DFT results

| crystal | symmetry | case | method | ΔHf [eV per atom] | experimental value |
|---|---|---|---|---|---|
| cubic Tl2O3 | - | nonmagnetic calculation | HSE | -0.58 | Tl2O3 (Ia-3): formation enthalpy = -390 kJ/mol (298 K, Kubaschewski thermochemical tables) |
| K2CuVSe4 | No. 70 | - | r²SCAN+rVV10 | -1.03 | - |